RPBE gives CdO (Fm-3m) a longitudinal sound speed of 4.67 km/s, a transverse sound speed cT of 2.31 km/s and a ΘD of 320 K. When it is measured, the Debye temperature is 450 K.
GGA-PBE gives beta-GeS₂ (remark: it relaxed far from the starting structure) a calculated Eg of 2.2 eV. Measurements on GeS2 (phase not stated) find a band gap of 3.4 eV.
PBE0 predicts that bixbyite-type Tm₂S₃ (geometry optimized with r2SCAN) (remark: 4f levels left out) has a calculated Eg of 3.9 eV. In experiments on Tm2S3 (cubic), the band gap is 2.43 eV.
vdW-DF-cx gives chalcopyrite CdSnP₂ a longitudinal sound speed of 4.59 km/s, a transverse sound speed cT of 2.43 km/s and a ΘD of 273 K. Experiment gives it a Debye temperature of 264 K (chalcopyrite).
r2SCAN+rVV10 gives orthorhombic rubidium copper zirconium sulfide RbCuZrS₃ (Cmcm) a calculated Eg of 0.8 eV. When RbCuZrS3 (Cmcm) is measured, the band gap is 1.44 eV (diffuse reflectance).
GGA-PBEsol gives half-Heusler YPtSb an atomic volume of 23 Å3/atom. When it is measured, the volume is 23.05 Å³/atom (diffraction).
PBE+D3 gives monoclinic Al₂Mo₃O₁₂ (remark: D3 may have made this false) a cell length a of 15.459 Å, a length of lattice vector b of 9.045 Å, a unit cell dimension c of 15.407 Å and a lattice angle β of 109.27 degrees.
BEEF-vdW predicts that trigonal ZrSeS (P3m1) has a formation energy from the elements of -1.5 eV per atom.
GGA-PBE predicts that hauerite (MnS2) (Pa-3) has a calculated Eg of 0.2 eV. Experiment gives MnS2 (Pa-3) a band gap of 2.0 eV (approximate value quoted from Zhou et al.).
GGA-PBEsol gives orthorhombic cesium dysprosium zinc telluride CsDyZnTe₃ (Cmcm) a formation energy from the elements of -1.1 eV per atom.
PBE+D3 predicts that pyrite-type PtAs₂ has a formation energy from the elements of -0.5 eV per atom. In experiments on it, the formation enthalpy is -175.7 kJ/mol (powder, 298 K, torsion effusion decomposition pressures).
r²SCAN gives monoclinic NaAsS₂ (P2₁/c) a cell length a of 5.855 Å, a length of lattice vector b of 11.526 Å, a unit cell dimension c of 5.608 Å and a lattice angle β of 90.65 degrees.
G₀W₀@r2SCAN gives chalcopyrite AgAlS₂ (geometry optimized with r2SCAN) a calculated Eg of 3.4 eV. As measured, it has a band gap of 3.13 eV (single crystal, room-temperature gap).
RPBE predicts that monoclinic cesium mercury iodide Cs₂Hg₃I₈ (Cm) (remark: it relaxed far from the starting structure) has a calculated smallest direct gap of 1.98 eV.
r2SCAN+rVV10 predicts that KAg2SbS3 (P-1) has a cell length a of 6.717 Å, a length of lattice vector b of 9.344 Å, a unit cell dimension c of 10.838 Å, an interaxial angle alpha of 90.40 degrees, a lattice angle β of 93.34 degrees and a γ of 90.88 degrees.
PBE+D3 gives cubic Laves phase GdIr₂ a magnetic moment of 2.3 μ_B/atom. When GdIr2 (Fd-3m) is measured, the net moment is 2.33 μB/atom (roughly, by magnetic measurements).